First-principles data

We ran r2SCAN on RaCu2S2 (C2/m) and found that its calculated band gap Eg is 1.11 eV.

We ran r2SCAN+rVV10 on SrMg2Pd (Cmcm, #63) and found that its calculated band gap Eg is 0.00 eV.

When LaFeCoSi2 (I-4m2, #119) is calculated with r2SCAN, the calculated band gap Eg is 0.00 eV.

We ran DD-r2SCANH with spin-orbit coupling on LuAlO3 (R3c) and found that its calculated band gap Eg is 8.37 eV.

When TmRh3B2 (P6/mmm, #191) is calculated with r2SCAN (remark: 4f levels left out), the calculated band gap Eg is 0.00 eV.

We ran HSE06 on TlAlS2 (C2/c, #15) and found that its calculated band gap Eg is 2.88 eV.

When MgHg2 (Pnma, #62) is calculated with r2SCAN, the calculated band gap Eg is 0.00 eV. When MgHg2 (tI6 (MoSi2), I4/mmm) is measured, the band gap is 0 eV (a metal, no gap).

When LiAgI2 (R-3m, #166) is calculated with HSE06, the calculated band gap Eg is 3.34 eV.

When Ir3Te8 (R-3, #148) is calculated with r2SCAN, the calculated band gap Eg is 0.00 eV.

When Sm2O2Te (I4/mmm, #139) is calculated with r2SCAN (remark: 4f levels left out), the calculated band gap Eg is 1.81 eV.

We ran HSE06+D3 on Pb2HfO6 (P42/mnm, #136) and found that its calculated band gap Eg is 2.42 eV.

When BaWS4 (I-4, #82) is calculated with HSE06, the calculated band gap Eg is 2.42 eV.

We ran r2SCAN+U on BaBiCoO4 (P21/c, #14) and found that its calculated band gap Eg is 0.73 eV.

When tetragonal SrWO4 is calculated with HSE06, the calculated band gap Eg is 6.06 eV.

When MgSc2S4 thiospinel is calculated with HSE06, the calculated band gap Eg is 2.61 eV. Experimentally, MgSc2S4 (Fd-3m) has a band gap of 3.0 eV (powder, 300 K, optical).

We ran HSE06 on CuAlSnSe4 (I-4, #82) and found that its calculated band gap Eg is 1.59 eV. As measured, CuAlSnSe4 (tetragonal) has a band gap of 1.9 eV.

When BaSeS (Cc, #9) is calculated with r2SCAN, the calculated band gap Eg is 1.48 eV.

When Pd5As (C2/m) is calculated with r2SCAN, the calculated band gap Eg is 0.00 eV. Measurements on Pd5As (complex) find a band gap of 0 eV (a metal, no gap).

When BiMoO4Cl (C2/m, #12) is calculated with HSE06+D3, the calculated band gap Eg is 2.47 eV.

When fluorite-type SrF2 is calculated with TASK, the calculated band gap Eg is 10.63 eV.

We ran PBE on rock-salt YN and found that its calculated band gap Eg is 0.21 eV. Experimentally, it has a band gap of 1.5 eV.

We ran r2SCAN+rVV10 on RbLuSe2 (R-3m, #166) and found that its calculated band gap Eg is 2.26 eV.

We ran r2SCAN+rVV10 on Ir2InP2 (I4/mmm, #139) and found that its calculated band gap Eg is 0.00 eV.

When Cs5C8 (R-3m) is calculated with r2SCAN+rVV10, the calculated band gap Eg is 0.00 eV.

We ran HSE06 on defect chalcopyrite ZnGa2S4 (I-4, #82) and found that its calculated band gap Eg is 3.54 eV.

We ran r2SCAN on K2Zn3S4 (Ibam, #72) and found that its calculated band gap Eg is 3.24 eV. Experimentally, K2Zn3S4 (P2/c) has a band gap of 3.7 eV (powder, diffuse reflectance).

We ran DD-r2SCANH on Ca2Al6O11 (P42/mnm, #136) and found that its calculated band gap Eg is 8.30 eV.

When NdZnON (P63mc, #186) is calculated with r2SCAN (remark: 4f levels left out), the calculated band gap Eg is 2.27 eV.

We ran r2SCAN on Ba3Ta2O7 (I4/mmm, #139) and found that its calculated band gap Eg is 0.00 eV.

When beta-HfNCl is calculated with r2SCAN+rVV10, the calculated band gap Eg is 2.48 eV. Experiment gives it a band gap of 3.5 eV (β, indirect, approximate).

We ran HSE06 on RaBaO2 (Fd-3m) and found that its calculated band gap Eg is 3.19 eV.

We ran DD-r2SCANH with spin-orbit coupling on SrCa3O4 (Pm-3m, #221) and found that its calculated band gap Eg is 6.38 eV.